First-principles data

With r2SCAN+rVV10, we obtain for KScSe2 (R-3m, #166) an atomic volume of 25.7 A^3/atom. Calculations on ReB6 (P-6m2, #187) with DFT-PBEsol yield an atomic volume of 8.0 A^3/atom. With DFT-r2SCAN, we obtain for Li7RuRh (P3m1, #156) an atomic volume of 14.0 A^3/atom. Experimentally, RhHg2 (P4/mmm) has a volume of 20.70 Å³/atom (diffraction). Calculations on RhHg2 (P4/mmm, #123) with DFT-PBE yield an atomic volume of 22.0 A^3/atom. With r2SCAN+rVV10, we obtain for BaHAt (P-6m2, #187) an atomic volume of 30.7 A^3/atom. With DFT-r2SCAN, we obtain for Na2MgHgSb2 (P-4m2, #115) an atomic volume of 27.8 A^3/atom. Calculations on Ca4Bi2Te3Br2 (P-3m1, #164) with optB86b-vdW yield an atomic volume of 33.5 A^3/atom. When NiAs2 (Pnnm) is measured, the volume is 16.29 Å³/atom (diffraction). Calculations on nickel diarsenide (Fm-3m, #225) with DFT-PBEsol yield an atomic volume of 16.1 A^3/atom. Calculations on Ti3TcH4 (P4/mmm, #123) with DFT-r2SCAN yield an atomic volume of 9.1 A^3/atom. With DFT-r2SCAN, we obtain for In2Sn2Te5 (P-3m1) an atomic volume of 32.6 A^3/atom. With rev-vdW-DF2, we obtain for KBiTe2 (R-3m) an atomic volume of 36.8 A^3/atom. Calculations on Ba2SrSi6 (P-3m1) with DFT-PBE yield an atomic volume of 24.8 A^3/atom. Calculations on potassium trichlorostannate (R-3, #148) with r2SCAN+rVV10 yield an atomic volume of 32.2 A^3/atom. With DFT-r2SCAN, we obtain for MgZnNBr (I2_12_12_1, #24) an atomic volume of 18.8 A^3/atom. Calculations on CaPt2O6 (P-31m, #162) with DFT-r2SCAN yield an atomic volume of 12.9 A^3/atom. Calculations on SrPd2Al2 (I4/mmm, #139) with DFT-PBEsol yield an atomic volume of 19.7 A^3/atom.